LiYbO2 (I41/amd): theory against experiment

Lattice constant a: experiment: 4.382 Å (tetragonal, stretched diamond Yb lattice, 1.5 K, neutron powder diffraction); 4.387 Å (single crystal, diffraction); 4.39 Å (tetragonal, powder) | calculated: r²SCAN 4.342 Å
Lattice constant c: experiment: 10.067 Å (single crystal, diffraction); 10.06 Å (tetragonal, α-LiFeO2 type, X-ray diffraction); 10.1 Å (tetragonal, powder) | calculated: r²SCAN 10 Å